Calculated properties

With DFT-PBEsol, we obtain for KRb2InF4 in Pm a density of 3.929 g/cm³, a mean distance to the nearest neighbour of 2.517 Å, a lattice constant a of 5.640 Å, a lattice constant b of 5.311 Å, a lattice constant c of 5.658 Å and a β of the conventional cell of 91.81 °. With DFT-r2SCAN, we obtain for rhombohedral Al2B5N6P in No. 160 a density of 3.304 g/cm³, a mean distance to the nearest neighbour of 1.629 Å, a lattice constant a of 2.825 Å, a lattice constant c of 48.65 Å and a mean distance from the Al site to its 4 nearest neighbours of 1.811 Å. Calculations on TaNbBi2O10 in Amm2 with DFT-r2SCAN yield a density of 5.594 g/cm³, a mean distance to the nearest neighbour of 1.920 Å, a lattice constant a of 7.226 Å, a lattice constant b of 7.224 Å, a lattice constant c of 9.687 Å and a mean distance from the Bi site to its 5 nearest neighbours of 2.042 Å. Calculations on triclinic Ag2Cd2In2Se5Te in No. 1 with DFT-r2SCAN yield a density of 5.624 g/cm³, a mean distance to the nearest neighbour of 2.624 Å, a lattice constant a of 7.538 Å, a lattice constant b of 7.553 Å, a lattice constant c of 7.580 Å and a mean distance from the Cd site to its 4 nearest neighbours of 2.699 Å. With DFT-r2SCAN, we obtain for orthorhombic Ba3CaO4 in No. 65 a density of 5.514 g/cm³, a mean distance to the nearest neighbour of 2.618 Å, a lattice constant a of 7.614 Å, a lattice constant b of 10.73 Å, a lattice constant c of 3.805 Å and a mean distance from the Ca site to its 6 nearest neighbours of 2.584 Å. Calculations on monoclinic CaMg2Se3Te3Y3 in No. 8 with DFT-r2SCAN yield a density of 5.199 g/cm³, a mean distance to the nearest neighbour of 2.860 Å, a lattice constant a of 7.135 Å, a lattice constant b of 12.34 Å, a lattice constant c of 7.466 Å and a β of the conventional cell of 108.6 °. With DFT-r2SCAN, we obtain for monoclinic TiZn10Zr in No. 12 a density of 7.287 g/cm³, a mean distance to the nearest neighbour of 2.646 Å, a lattice constant a of 7.964 Å, a lattice constant b of 8.130 Å, a lattice constant c of 5.920 Å and a β of the conventional cell of 109.5 °. With DFT-r2SCAN, we obtain for tetragonal Nb3Zn2 in No. 139 a density of 8.115 g/cm³, a mean distance to the nearest neighbour of 2.765 Å, a lattice constant a of 3.355 Å, a lattice constant c of 14.88 Å and a mean distance from the Zn site to its 14 nearest neighbours of 2.983 Å. Calculations on orthorhombic CSn3 in No. 44 with DFT-r2SCAN yield a density of 5.845 g/cm³, a mean distance to the nearest neighbour of 2.334 Å, a lattice constant a of 3.511 Å, a lattice constant b of 14.84 Å, a lattice constant c of 8.031 Å and a mean distance from the Sn site to its 4 nearest neighbours of 2.888 Å. Calculations on tetragonal As2PbSn in No. 122 with DFT-PBEsol yield a density of 6.991 g/cm³, a mean distance to the nearest neighbour of 2.700 Å, a lattice constant a of 7.235 Å, a lattice constant c of 8.636 Å and a mean distance from the Pb site to its 4 nearest neighbours of 2.949 Å. With DFT-r2SCAN, we obtain for rhombohedral AuGaS2 in No. 166 a density of 6.820 g/cm³, a mean distance to the nearest neighbour of 2.329 Å, a lattice constant a of 3.603 Å and a mean distance from the Ga site to its 6 nearest neighbours of 2.449 Å. With DFT-r2SCAN, we obtain for rhombohedral CaSnTe2 in No. 166 a density of 5.211 g/cm³, a mean distance to the nearest neighbour of 3.204 Å, a lattice constant a of 4.521 Å, a lattice constant c of 22.36 Å and a mean distance from the Ca site to its 6 nearest neighbours of 3.202 Å. With DFT-r2SCAN, we obtain for hexagonal C8Cs in No. 191 a density of 2.958 g/cm³, a mean distance to the nearest neighbour of 1.641 Å, a lattice constant a of 4.949 Å, a lattice constant c of 6.061 Å and a mean distance from the Cs site to its 12 nearest neighbours of 3.350 Å. With DFT-r2SCAN, we obtain for hexagonal HgS3Zn2 in No. 186 a density of 5.491 g/cm³, a mean distance to the nearest neighbour of 2.365 Å, a lattice constant a of 3.907 Å, a lattice constant c of 19.56 Å and a mean distance from the Hg site to its 4 nearest neighbours of 2.524 Å. With DFT-r2SCAN, we obtain for FeCo4Pd in P3m1 a density of 9.295 g/cm³, a mean distance to the nearest neighbour of 2.461 Å, a lattice constant a of 2.596 Å, a lattice constant c of 12.18 Å and a mean distance from the Pd site to its 12 nearest neighbours of 2.626 Å. Calculations on tetragonal AgCuHgSe4Sn in No. 82 with DFT-r2SCAN yield a density of 6.355 g/cm³, a mean distance to the nearest neighbour of 2.493 Å, a lattice constant a of 6.009 Å, a lattice constant c of 11.67 Å and a mean distance from the Sn site to its 4 nearest neighbours of 2.582 Å. Calculations on hexagonal Dy2Ni2Te in No. 187 with DFT-PBEsol yield a density of 8.719 g/cm³, a mean distance to the nearest neighbour of 2.725 Å, a lattice constant a of 4.030 Å, a lattice constant c of 7.720 Å and a mean distance from the Dy site to its 9 nearest neighbours of 2.991 Å. Calculations on monoclinic AgCaInSe3 in No. 8 with DFT-HSE06 yield a density of 4.506 g/cm³, a mean distance to the nearest neighbour of 2.635 Å, a lattice constant a of 14.70 Å, a lattice constant b of 4.386 Å, a lattice constant c of 6.321 Å and a β of the conventional cell of 115.3 °. With DFT-r2SCAN, we obtain for InB2AlSb4 in R3m a density of 5.421 g/cm³, a mean distance to the nearest neighbour of 2.430 Å, a lattice constant a of 4.092 Å, a lattice constant c of 41.22 Å and a mean distance from the B site to its 4 nearest neighbours of 2.414 Å. Calculations on rhombohedral As2S2Se in No. 160 with r2SCAN+D3(BJ) yield a density of 4.629 g/cm³, a mean distance to the nearest neighbour of 2.566 Å, a lattice constant a of 3.655 Å, a lattice constant c of 27.25 Å and a mean distance from the As site to its 6 nearest neighbours of 2.611 Å. With DFT-r2SCAN, we obtain for Cs4K3RbTe4 in P-43m a density of 3.170 g/cm³, a mean distance to the nearest neighbour of 3.744 Å, a lattice constant a of 8.671 Å, a mean distance from Rb to its 4 nearest neighbours of 3.788 Å and a mean distance from K to its 4 nearest neighbours of 3.744 Å. Calculations on Lu2ZrN2 in R-3m with r2SCAN+D3(BJ) yield a density of 9.988 g/cm³, a mean distance to the nearest neighbour of 2.304 Å, a lattice constant a of 3.315 Å, a lattice constant c of 24.58 Å and a mean distance from the Lu site to its 3 nearest neighbours of 2.301 Å. Calculations on tetragonal AlHfNb2 in No. 123 with DFT-r2SCAN yield a density of 8.827 g/cm³, a mean distance to the nearest neighbour of 2.757 Å, a lattice constant a of 3.480 Å, a lattice constant c of 6.076 Å and a mean distance from the Hf site to its 14 nearest neighbours of 3.148 Å. Calculations on wurtzite InP with DFT-r2SCAN yield a density of 4.703 g/cm³, a mean distance to the nearest neighbour of 2.555 Å, a lattice constant a of 4.168 Å, a lattice constant c of 6.843 Å and a shortest distance from In to another atom of 2.555 Å. In the lab, InP (P63mc) shows a = 4.142, c = 6.801 Å (nanostructure, X-ray diffraction). In the lab, InP (zincblende, F-43m) shows a density of 4810 kg/m³ (298 K).